In experiments on Tl2O (R-3m), the volume is 22.51 Å³/atom (diffraction). Tl2O [R-3m] was studied in r2SCAN+rVV10, where its mean atomic volume equals 22.7 A^3/atom. Cs2AgPS4 [Fddd] was studied in r2SCAN+rVV10, where its mean atomic volume equals 31.1 A^3/atom. Within optB86b-vdW, AcSiI [P-3m1] is found to have a mean atomic volume of 32.7 A^3/atom. Measurements on Cs3YF6 (I4/mmm) find a volume of 23.21 Å³/atom (diffraction). Within r²SCAN, Cs3YF6 [Pm-3n] is found to have a mean atomic volume of 28.6 A^3/atom. Experiment gives SrCa(CO3)2 (Pmc21) a volume of 12.24 Å³/atom (diffraction). Within HSE, SrCa(CO3)2 [R-3] is found to have a mean atomic volume of 13.4 A^3/atom. Within GGA-PBE, Hf2NbN2 [I4/mmm] is found to have a mean atomic volume of 13.4 A^3/atom. Within r2SCANh, SrTaO2N [Pmc21] is found to have a mean atomic volume of 13.1 A^3/atom. Within r2SCAN+rVV10, LuWN3 [P212121] is found to have a mean atomic volume of 11.6 A^3/atom. In the lab, K2AgSb (C2221) shows a volume of 33.97 Å³/atom (diffraction). K2AgSb [Cmcm] was studied in r²SCAN, where its mean atomic volume equals 34.2 A^3/atom. hexagonal Laves phase Mn2Co3Ge [P63/mmc] was studied in r²SCAN, where its mean atomic volume equals 12.8 A^3/atom. ScSI [Pmmn] was studied in r2SCAN+D3, where its mean atomic volume equals 29.5 A^3/atom. Mg5Tl [Cm] (no spin) was studied in r²SCAN, where its mean atomic volume equals 23.3 A^3/atom. EuAu6Si3 [Cmmm] was studied in r²SCAN, where its mean atomic volume equals 19.5 A^3/atom. Within r²SCAN, NbMnCo [Cmcm] is found to have a mean atomic volume of 13.5 A^3/atom. KBiV2O6 [I4mm] was studied in r2SCAN+U, where its mean atomic volume equals 13.5 A^3/atom. Within r²SCAN, Fe4Co5Ge3 [I-4m2] is found to have a mean atomic volume of 11.5 A^3/atom.